Simulation summary

- Cd2S2SeSn [P3m1, no. 156]: HSE06 volume 22.6 Å³ per atom
- trigonal BaSi2 [P-3m1]: PET-OMAD-S (machine-learned potential) volume 24.6 Å³ per atom [experimental value: volume 25.20 Å³/atom (diffraction)]
- As2CdO6Pb [R3, no. 146]: SCAN+rVV10 volume 16.2 Å³ per atom
- Co4Ga3Ge [P4/mmm, no. 123], -0.5% uniaxial strain along [110]: r²SCAN volume 11.7 Å³ per atom
- As2BaNiRu [I-4m2, no. 119]: PBEsol volume 19.9 Å³ per atom
- ordered Hf0.5Zr2.5As4 [I-4, no. 82]: r2SCAN+SOC volume 19.4 Å³ per atom
- BaSrO4 [Cmmm], +0.5% biaxial strain in the (100) plane: LDA volume 14.4 Å³ per atom
- Pt3Ru5 [P-6m2, no. 187]: PET-OMAD-S (machine-learned potential) volume 14.0 Å³ per atom
- In3Ru6Ta2Zr [Cmmm, no. 65]: MACE-MPA-0 (machine-learned potential) volume 16.7 Å³ per atom
- AgTiZr2 [Cmmm, no. 65]: r²SCAN volume 20.1 Å³ per atom
- Be3HgSe4 [P-43m, no. 215]: HSE06 volume 19.9 Å³ per atom
- B20 RhSn: HISS volume 16.6 Å³ per atom [experimental value: volume 16.90 Å³/atom (diffraction)]
- In5Al2As4P3 [R3m]: GFN1-xTB (tight binding) volume 25.2 Å³ per atom
- AgCsKSb [P21/m, no. 11], -1.2% biaxial strain in the (001) plane: PBEsol volume 36.1 Å³ per atom
- ordered InSe0.25S0.75 [Cm, no. 8], -1% biaxial strain in the (100) plane: HSE06+D3(BJ) volume 25.8 Å³ per atom
- tetragonal perovskite BaO3Pb: r²SCAN volume 15.8 Å³ per atom [experimental value: BaO3Pb (C2/m): volume 15.47 Å³/atom (diffraction)]